DFT results

| compound | symmetry | system | theory | remark | result | measured |
|---|---|---|---|---|---|---|
| HfZrC2 | R-3m | +1% biaxial strain in the (0001) plane | DFT (PBE) | - | density of states within about 0.2 eV of the Fermi level 0.145 states/eV per atom; energy relative to the unstrained cell 3.959 meV/atom; mean in-plane stress, positive in tension 4.840 GPa | - |
| AgSe₃ | Im3̄m, #229 | - | DFT (PBEsol) | doubtful | density of states within about 0.2 eV of the Fermi level 0.438 states/eV per atom; mean Fermi velocity 7.948 10⁵ m/s | - |
| ordered Ta₀.₅Nb₀.₅Mo | P2/m, #10 | - | DFT-LDA | - | density of states within about 0.2 eV of the Fermi level 0.681 states/eV per atom; mean Fermi velocity 5.919 10⁵ m/s | - |
| GeSc₂Te₄ | R3m, #160 | - | r2SCAN meta-GGA | - | density of states within about 0.2 eV of the Fermi level 0.189 states/eV per atom | - |
| Th₂Pd | I4/mcm, #140 | - | r2SCAN meta-GGA | - | density of states within about 0.2 eV of the Fermi level 0.986 states/eV per atom | - |
| Ba2CaOsO6 | Fm-3m | -0.5% biaxial strain in the (111) plane | DFT (PBEsol) | not the ground state | density of states within about 0.2 eV of the Fermi level 0.522 states/eV per atom; spin polarisation near the Fermi level 61.55 %; largest spin moment on one atom 1.062 μB; energy relative to the unstrained cell 0.533 meV/atom; mean in-plane stress, positive in tension -0.978 GPa | - |
| HfNbO4 | P-4m2 | +1.5% uniaxial strain along [100] | DFT (PBEsol) | - | density of states within about 0.2 eV of the Fermi level 0.649 states/eV per atom; energy relative to the unstrained cell 2.006 meV/atom; uniaxial stress, positive in tension 4.326 GPa | - |
| hcp Rh | - | uniaxial strain ε = +0.8% along [112̄0] | DFT (PBEsol) | - | density of states within about 0.2 eV of the Fermi level 1.733 states/eV per atom; energy relative to the unstrained cell 1.015 meV/atom; uniaxial stress, positive in tension 2.975 GPa | - |
| NbN | P6̄2m, #189 | - | DFT (PBEsol) | - | density of states within about 0.2 eV of the Fermi level 0.144 states/eV per atom | - |
| PbCdTe₂ | P6̄m2, #187 | - | PBE+D3(BJ) | - | density of states within about 0.2 eV of the Fermi level 0.043 states/eV per atom | - |
| CoZnAsBr | R3m, #160 | - | DFT (PBE) | - | density of states within about 0.2 eV of the Fermi level 0.353 states/eV per atom; mean Fermi velocity 3.505 10⁵ m/s | - |
| ZrTaTi₂Si₄ | Pmmm, #47 | at 8 GPa | DFT (PBEsol) | - | density of states within about 0.2 eV of the Fermi level 0.497 states/eV per atom | - |
| La2MnAlO6 | P4/mmm | at 5 GPa | DFT (PBEsol) | doubtful | density of states within about 0.2 eV of the Fermi level 0.218 states/eV per atom; spin polarisation near the Fermi level -50.42 %; largest spin moment on one atom 3.093 μB | - |
| BaEuNi₄P₄ | C2/m, #12 | biaxially strained by +2.4% in the (100) plane | DFT (PBEsol) | doubtful | density of states within about 0.2 eV of the Fermi level 0.853 states/eV per atom; spin polarisation near the Fermi level 21.07 % | - |
| Ta₂RuCu | P4mm, #99 | - | DFT (PBE) | - | density of states within about 0.2 eV of the Fermi level 0.480 states/eV per atom; mean Fermi velocity 3.967 10⁵ m/s | - |
| ordered NbS₁.₅Se₀.₅ | - | 2D form, using the Mo₂S₃Se cell parameters | DFT (PBEsol) | - | density of states within about 0.2 eV of the Fermi level 0.871 states/eV per atom | - |
| WTi2VSi4 | Pmm2 | -0.75% biaxial strain in the (001) plane | DFT (PBE) | - | density of states within about 0.2 eV of the Fermi level 0.541 states/eV per atom; energy relative to the unstrained cell 1.611 meV/atom; mean in-plane stress, positive in tension -2.226 GPa | - |
| MnSb | P6₃/mmc, #194 | - | LDA+SOC | - | density of states within about 0.2 eV of the Fermi level 1.010 states/eV per atom; largest spin moment on one atom 2.652 μB | ordered moment = 3.3 μB (NiAs type, powder, for Mn, 293 K, magnetic form factor extrapolated to zero scattering vector, neutron diffraction) |
| AgPd2Au | Cmmm | - | r2SCAN meta-GGA | - | density of states within about 0.2 eV of the Fermi level 0.484 states/eV per atom; mean Fermi velocity 6.700 10⁵ m/s | - |
| HfZrTiN₃ | P3m1, #156 | uniaxial strain ε = -2% along [0001] | DFT (PBEsol) | - | density of states within about 0.2 eV of the Fermi level 0.336 states/eV per atom; energy relative to the unstrained cell 4.675 meV/atom; uniaxial stress, positive in tension -6.922 GPa | - |
| Ni | - | biaxially strained by -0.75% in the (111) plane | DFT (PBEsol) | - | density of states within about 0.2 eV of the Fermi level 1.640 states/eV per atom; mean Fermi velocity 2.862 10⁵ m/s; spin polarisation near the Fermi level -79.43 %; largest spin moment on one atom 0.595 μB; energy relative to the unstrained cell 1.795 meV/atom; mean in-plane stress, positive in tension -3.637 GPa | unstrained Ni (fcc, Fm-3m): ordered moment = 0.6 μB (for Ni, 0 K, neutron diffraction) |
| MgHg₂N₂ | I4/mcm, #140 | - | RPBE | - | density of states within about 0.2 eV of the Fermi level 0.758 states/eV per atom | - |
| InMnO₃ | P6₃/mmc, #194 | biaxially strained by -0.8% in the (0001) plane | DFT (PBEsol) | not the ground state | density of states within about 0.2 eV of the Fermi level 0.158 states/eV per atom; spin polarisation near the Fermi level -21.43 %; largest spin moment on one atom 3.322 μB; energy relative to the unstrained cell 1.505 meV/atom; mean in-plane stress, positive in tension -2.619 GPa | InMnO3 (P63cm): ordered moment = 3.25 μB (for Mn, at 1.5 K, by neutron diffraction, on a powder) |
| L11 PtCu | R3̄m, #166 | +1% (0001) biaxial strain, out-of-plane dimension fixed | DFT-LDA | doubtful | density of states within about 0.2 eV of the Fermi level 0.424 states/eV per atom | - |